How well do first-principles methods describe CdC6O4N10H8 (C2/c)?

Volume: calculated: r2SCAN+rVV10 10.17 Å³/atom | lab: 10.58 Å³/atom (193 K, diffraction)